crystal  symmetry  experiment  functional  result
monoclinic Cl₂Te₃  P2₁/c, #14  volume 30.26 Å³/atom (diffraction)  r²SCAN+D3(BJ)  volume 31.0 Å³ per atom
Sc2GaAlO6  R3  -  SevenNet-0 (machine-learned potential)  elastic constant C44 76.96 GPa; Poisson's ratio (Hill average) 0.305; longitudinal speed of sound in a polycrystal 7.988 km/s; transverse speed of sound in a polycrystal 4.232 km/s; elastic Debye temperature 642.2 K